K6Cd3O [C2/m] by MACE-MPA-0 (machine-learned potential) => mean atomic volume 41.7 Å^3/atom
BaZnGa₃ [I-4m2] by GGA-PBEsol => lowest Γ-point phonon frequency excluding acoustic modes (imaginary reported as negative) 59.11 cm⁻¹, e-ph resistivity at 300 K (I ∥ ab) 20.63 μΩ cm, phonon-limited resistivity along the c axis at 300 K 25.63 μΩ cm, electron-phonon coupling constant λ 0.484, mean free path of electrons at 300 K 7.497 nm
YNbSe4 [C2/c], +1% biaxial strain in the (010) plane by r²SCAN => lattice parameter a 8.242 Å, lattice constant b 14.04 Å, c 6.506 Å, density ρ 5.464 g/cm3, average distance from each atom to its closest neighbor 2.589 Å, shortest Nb–neighbor distance in the first coordination shell 2.447 Å
CaPtSiGe₂ [I4mm], biaxially strained by +2.4% in the (110) plane, cell otherwise fixed by HISS => lowest Γ-point phonon frequency excluding acoustic modes (imaginary reported as negative) 101.3 cm⁻¹
SrMgC₂O₆ [R-3], biaxially strained by +1% in the (0001) plane by GGA-PBEsol => total (electronic + ionic) dielectric constant 9.4
La₄Sc₂O₉ [Cm] by PET-MAD-S 1.6 (machine-learned potential) (remark: doubtful: the cell and its end members may not have kept one structure) => alloy formation enthalpy from the C2/m parent compounds Sc₂O₃ and La₂O₃ 51.97 meV atom⁻¹
LaMgZn₂Al₂ [P-3m1] by GGA-PBEsol => formation enthalpy -0.31 eV/atom
Sn2GePb5 [Pm] by PET-MAD-S 1.6 (machine-learned potential) => modulus of rigidity (Hill average) 14.72 GPa, VRH Young's modulus 39.09 GPa, Poisson's ratio (Voigt–Reuss–Hill average) 0.328, polycrystalline longitudinal elastic wave velocity v_l 2.777 km s⁻¹, polycrystalline transverse sound velocity 1.406 km s⁻¹, elastic Debye temperature θ_D 140.2 K
ZrSnO₄ [I4₁md] by DD-r2SCANH => theoretical band-gap energy 4.82 eV
AgSn₂ [Fm-3m], lattice parameters set to CuSn₂ values by DFT-LDA (remark: without LO-TO splitting) => highest phonon wavenumber at q = 0 (without LO–TO splitting) 164 cm⁻¹
SrCo₂Ge₂ [Fmmm] by HSEsol => electronic density of states near the Fermi level (within about 0.4 eV) 0.225 states/eV per atom
Bi₃SbTe₆ [Pm] by r2SCAN+D3(BJ) => frequency of the highest optical mode at Γ in the computed cell 156.1 cm⁻¹, alloy formation enthalpy from the R-3m parent compounds Sb₂Te₃ and Bi₂Te₃ 1.624 meV atom⁻¹
MgCd2ZnS4 [R3m] by GGA-PBEsol => average electron effective mass 0.16 m₀
In₆WO₁₂ [R-3], biaxially strained by +1.5% in the (0001) plane by r²SCAN => theoretical band-gap energy 2.58 eV
Ni4ZnSb [C2/m] by PBEsol+DMFT => largest persistent d-electron local moment in the paramagnet 0.105 Bohr magnetons, highest instantaneous on-site magnetic moment of the d electrons 0.951 Bohr magnetons, quasiparticle mass enhancement 1/Z 1.464
ordered LaIn₀.₅Ga₀.₅ [Fm-3m] by N12-SX => electronic density of states near the Fermi level (within about 0.2 eV) 0.323 states/eV per atom, average v_F 5.530 10⁵ m/s
Cs₂ZnF₄ [I4/mmm] by GGA-PBEsol => lowest Γ-point phonon frequency excluding acoustic modes (imaginary reported as negative) 61.63 cm⁻¹, mean high-frequency relative permittivity 2.580, mean phonon thermal conductivity κ_ph at a temperature of 300 K 1.629 W m-1 K-1, κ_L (⊥ c, 300 K) 1.951 W m-1 K-1, κ_L along the c axis at 300 K 0.984 W m-1 K-1, mean phonon thermal conductivity κ_ph at 300 K, excluding phonon-isotope scattering 1.630 W m-1 K-1
Zr4NiCo [I422] by r2SCAN+rVV10 => mean atomic volume 18.0 Å^3/atom
MgS₂ [Pa-3], biaxially strained by +1% in the (001) plane by HSE => theoretical lowest direct band-gap energy E_dir 3.766 eV
Sc3Pd [Immm] by r2SCAN+rVV10 => mean atomic volume 20.9 Å^3/atom
Sc₃Pt₂Mg [P4/mmm] by r2SCAN+SOC => electronic density of states near the Fermi level (within about 0.2 eV) 0.578 states/eV per atom
BaPO₃ [R3m] by MACE-MPA-0 (machine-learned potential) => mean atomic volume 26.0 Å^3/atom
Ru₂Ga₃ [I4/mmm] by r2SCAN+D3(BJ) => mean atomic volume 13.6 Å^3/atom
CdAlSiN₃ [P2₁], biaxially strained by +1.5% in the (100) plane by HSE => lattice parameter a 5.539 Å, lattice constant b 5.125 Å, c 5.543 Å, density ρ 5.036 g/cm3, average distance from each atom to its closest neighbor 1.853 Å, shortest Al–neighbor distance in the first coordination shell 1.874 Å
Ti₂CO [I4₁/amd] by SevenNet-0 (machine-learned potential) => incompressibility 176 GPa
Rb₃TaTe₂Po₂ [Fmm2] by r²SCAN => density ρ 5.091 g/cm3, average distance from each atom to its closest neighbor 3.021 Å, lattice parameter a 11.67 Å, lattice constant b 13.63 Å, c 9.107 Å, average nearest-neighbor distance for tellurium atoms 2.606 Å
LaRh2ZnIn2 [Cccm] by r2SCAN+SOC (remark: doubtful) => electronic density of states near the Fermi level (within about 0.4 eV) 0.620 states/eV per atom
tungsten trioxide [P-42₁m], biaxially strained by -1.5% in the (001) plane by HSE => mean atomic volume 13.7 Å^3/atom; vs expt.: unstrained WO3 (P21/c): volume = 13.24 Å³/atom (diffraction)
Ni₂AgSb [Fm-3m] by BEEF-vdW => formation enthalpy 0.00 eV/atom
LaPt₂Al₃ [P6/mmm] by r²SCAN => lowest Γ-point phonon frequency excluding acoustic modes (imaginary reported as negative) 86.52 cm⁻¹, e-ph resistivity at 300 K (I ∥ ab) 29.45 μΩ cm, phonon-limited resistivity along the c axis at 300 K 18.00 μΩ cm, electron-phonon coupling constant λ 0.831, mean free path of electrons at 300 K 6.358 nm
GaAl₂N₃ [Immm], biaxially strained by +0.75% in the (010) plane by GGA-PBEsol => energy relative to the unstrained structure 1.156 meV atom⁻¹, direction-averaged in-plane stress σ_ip (positive for tension) 3.114 GPa
Ag₂YGaSe₄ [I-4] by HSE => density ρ 5.137 g/cm3, average distance from each atom to its closest neighbor 2.526 Å, lattice parameter a 6.069 Å, c 12.12 Å, mean Y-site bond distance (CN = 4) 2.735 Å